crystal & symmetry & system & method & remark & result & observed \\
\hline
hexagonal tantalum gallium phosphide TaGaP & #189 & +0.5% uniaxial strain along [0001] & MACE-MPA-0 (machine-learned potential) & - & volume 15.9 Å³ per atom & - \\
CoCl2 & P-3m1 & - & HSE06 & - & calculated band gap 4.00 eV & CoCl2 (R-3m): optical gap = 3.35 eV (single crystal, charge-transfer absorption edge) \\
monoclinic ordered Ga$_{0.75}$Al$_{0.25}$As & #8 & +4.5% uniaxial strain along [001], other dimensions held & HSE06@PBE & - & calculated band gap 0.99 eV & Ga0.75Al0.25As (alloy, F-43m): band gap = 1.81 eV (film, 300 K, direct, reflectivity) \\
rhombohedral cobalt zinc telluride CoZnTe$_{2}$ & #166 & - & PBEsol & - & volume 20.1 Å³ per atom & - \\
tetragonal lutetium zinc indium carbide Lu$_{6}$ZnInC$_{2}$ & #123 & +2.25% shear strain between [001] and [110] & PBEsol+D3 & - & density of states within about 0.2 eV of the Fermi level 0.700 states/eV per atom & - \\
triclinic ordered Si$_{0.5}$Ge$_{0.5}$O$_{2}$ & #1 & P1 order with 62% unlike pairs & SevenNet-l3i5+D3(BJ) (machine-learned potential) & - & energy of formation -2.21 eV per atom & - \\
orthorhombic C3 Ge1 Pb4 & #38 & -1% biaxial strain in the (010) plane & PBEsol & - & volume 21.1 Å³ per atom & - \\
BiFeO3 & R3c & no spin & PBEsol & - & density of states within about 0.2 eV of the Fermi level 1.064 states/eV per atom & - \\
BiCo2NaO4 & P4/nmm & - & PBE+U & - & energy of formation -1.42 eV per atom & - \\
tetragonal S2 Se1 Zn3 & #119 & - & PBEsol & - & mean electron mass 0.14 electron masses & - \\
InGaO3 & R3c & - & PBEsol & - & hole mass (harmonic mean over directions) 1.506 m_e & - \\
triclinic lithium nickel tungsten oxide Li$_{2}$NiW$_{2}$O$_{8}$ & #2 & -1.5% biaxial strain in the (010) plane, other dimensions held & PBEsol & - & mean distance to the nearest neighbour 1.865 Å; shortest distance from Ni to its first shell of neighbours 1.970 Å; longest distance from Ni to its first shell of neighbours 2.091 Å & - \\
rhombohedral zirconium chromium nitride ZrCr$_{3}$N$_{4}$ & #166 & - & SevenNet-l3i5 (machine-learned potential) & - & bulk modulus 264 GPa & - \\
trigonal tin silicide SnSi$_{5}$ & #156 & +2.4% biaxial strain in the (0001) plane, other dimensions held & LDA & - & calculated band gap 0.27 eV & - \\
trigonal Pt3 Se4 Te2 & #164 & - & LDA & doubtful & density of states within about 0.2 eV of the Fermi level 0.316 states/eV per atom & - \\
Sr2RuSnO6 & C2/m & - & LDA & doubtful: it includes the strain energy of another functional's geometry & energy of formation -2.39 eV per atom & - \\
cubic BaZrO$_{3}$ & - & +1.5% biaxial strain in the (001) plane & HSE06@PBE & - & calculated smallest direct gap 5.118 eV & unstrained BaZrO3 (cubic perovskite, Pm-3m): smallest direct gap = 4.89 eV (UV-visible transmittance) \\
AlB3P4 & P-43m & +1% uniaxial strain along [111] & GW (G0W0 from PBEsol) & - & calculated smallest direct gap 1.463 eV & - \\
CoNbS4 & - & sheet & r2SCAN & - & ionization potential 5.52 eV & - \\
tetragonal cesium cobalt oxide Cs$_{2}$CoO$_{2}$ & #139 & - & PBEsol & - & calculated band gap 0.00 eV & - \\
CSi7 & I-42m & - & GFN1-xTB (tight binding) & - & volume 18.7 Å³ per atom & - \\
orthorhombic Cd2 Ge1 Mg2 O8 Si1 & #44 & - & PBEsol & - & volume 11.0 Å³ per atom & - \\
monoclinic rubidium strontium calcium bromide Rb$_{2}$SrCaBr$_{6}$ & #14 & - & SevenNet-0 (machine-learned potential) & - & volume 38.2 Å³ per atom & - \\
tetragonal GaAl$_{2}$ intermetallic & #139 & - & PBEsol & doubtful: the k-mesh, or the interpolation on it, may be too coarse & density of states within about 0.2 eV of the Fermi level 0.346 states/eV per atom; mean Fermi velocity 13.36 10⁵ m/s & - \\
hexagonal zinc tin oxide Zn$_{2}$Sn$_{3}$O$_{8}$ & #186 & -3% biaxial strain in the (0001) plane & SevenNet-0 (machine-learned potential) & - & energy relative to the unstrained cell 20.77 meV/atom; mean in-plane stress, positive in tension -8.897 GPa & - \\
tin sulfide SnS$_{2}$ & - & ultrathin sheet, +3% biaxial strain in its plane & LDA & - & electron affinity 5.55 eV & - \\
trigonal ordered Sb$_{0.5}$P$_{1.5}$Al & #156 & - & PBE & - & calculated band gap 0.00 eV & - \\
spinel FeCr2S4 & Fd-3m & at 8 GPa & PET-OMat-S (machine-learned potential) & - & volume 15.7 Å³ per atom & FeCr2S4 (Fd-3m) at ambient pressure: volume = 17.85 Å³/atom (diffraction) \\
hexagonal MgIn intermetallic & #187 & - & CHGNet 0.3.0 (machine-learned potential) & without LO-TO splitting & top optical phonon 119 cm⁻¹ & - \\
AgCuAu & I4mm & - & PBE & doubtful & mean Fermi velocity 10.46 10⁵ m/s & - \\
trigonal ordered Hg$_{0.5}$Zn$_{0.5}$Se & #156 & at 3 GPa & Stillinger-Weber (force field) & - & volume 24.1 Å³ per atom & - \\
RhCo2 & P-3m1 & - & PBE & - & volume 12.3 Å³ per atom & - \\